Computed values

MoW3S4Se4 (space group P3m1, no. 156)
functional: PET-OMat-S+D3(BJ) (machine-learned potential)
volume per atom: 18.7 Å³ per atom

tetragonal WO3 (space group P4/ncc, no. 130)
functional: vdW-DF
theoretical bandgap: 0.71 eV
measured: WO3 (monoclinic, P21/c): band gap = 2.61 eV (powder, UV-vis diffuse reflectance)

LiMnPO4 (space group Pnma), -3% uniaxial strain along [001]
functional: GGA-PBEsol
remark: not the ground state
net spin moment: 0.71 μB/atom

BiNaSeTe (space group P3m1, no. 156)
functional: GGA-PBE
theoretical bandgap: 0.83 eV

ScYSi2O7 (space group C2, no. 5), +2.4% biaxial strain in the (001) plane
functional: GGA-PBEsol
volume per atom: 12.4 Å³ per atom

PbHfO2S (space group P4/mmm), at 15 GPa
functional: GGA-PBE
relative volume change: -10.05 %

NaNbO3 (space group Pm-3m)
functional: PET-OMat-S (machine-learned potential)
volume per atom: 12.9 Å³ per atom
measured: volume = 12.24 Å³/atom (diffraction)

Al2AsSb (space group R3m, no. 160), +0.8% biaxial strain in the (10-10) plane
functional: MACE-MPA-0+D3(BJ) (machine-learned potential)
volume per atom: 25.7 Å³ per atom

MoSTe, sheet, -1% uniaxial strain along a shortest lattice vector
functional: HSE06@PBE
theoretical bandgap: 1.58 eV

HgKNaTe2 (space group P-4m2, no. 115), on the lattice of NaAgHgTe2
functional: PBE+D3(BJ)
theoretical bandgap: 0.31 eV

Sn3MoS8 (space group R-3m, no. 166), -1.2% biaxial strain in the (11-20) plane
functional: rev-vdW-DF2
remark: doubtful: differences from other cells or methods may come from unequal k-meshes, smearings or other settings
net spin moment: 0.13 μB/atom

HfO2 (space group P4_2/nmc, no. 137)
functional: mBJ
theoretical direct gap E_g,dir: 6.390 eV
measured: HfO2 (phase not stated): smallest direct gap = 5.9 eV

ReSSe (space group P6_3mc, no. 186)
functional: PBE+D3(BJ)
lowest optical phonon frequency at Γ (imaginary shown as negative): 24.93 cm-1

Ga4AsSb3 (space group Amm2, no. 38), -0.5% uniaxial strain along [010]
functional: GGA-PBE
volume per atom: 28.3 Å³ per atom

Zn6SeS2Te3 (space group P31m, no. 157)
functional: Stillinger-Weber (force field)
incompressibility: 89 GPa

AlNi (space group R-3m, no. 166), +1.6% biaxial strain in the (0001) plane
functional: GGA-PBE
remark: without LO-TO splitting
highest optical phonon frequency at Γ: 335 cm-1

AlSc3N4 (space group Pm, no. 6), -3% biaxial strain in the (010) plane, other dimensions held
functional: SCAN
remark: doubtful: it includes the strain energy of another functional's geometry
strain energy E_s: 16.23 meV per atom

RuSb4 (space group P2_1/c, no. 14)
functional: HSE
theoretical bandgap: 0.00 eV

K4ZnBiAs (space group R3m), -0.5% biaxial strain in the (10-10) plane
functional: PET-OMAD-S (machine-learned potential)
strain energy E_s: 0.177 meV per atom
mean biaxial stress (tension positive): -0.147 GPa

NbTi2N3 (space group Cmmm, no. 65)
functional: GGA-PBEsol
density of states N(E) averaged over approximately E_F ± 0.4 eV: 0.410 states/eV per atom
energy relative to the ordered I4/mmm structure: -4.369 meV per atom

AlGaSb2 (space group Pmn2_1, no. 31)
functional: r²SCAN
heat of formation: -0.24 eV atom⁻¹

CoMnBe2 (space group Fm-3m, no. 225)
functional: MACE-MPA-0 (machine-learned potential)
heat of formation: -0.26 eV atom⁻¹

Ga2SeS (space group P-6m2, no. 187), -2% uniaxial strain along [1-100]
functional: PET-OMAD-S+D3(BJ) (machine-learned potential)
strain energy E_s: 2.735 meV per atom
uniaxial tensile stress (negative in compression): -1.984 GPa

cubic TiPbO3 (space group Pm-3m, no. 221), started as Pm-3m
functional: HSE
theoretical direct gap E_g,dir: 2.778 eV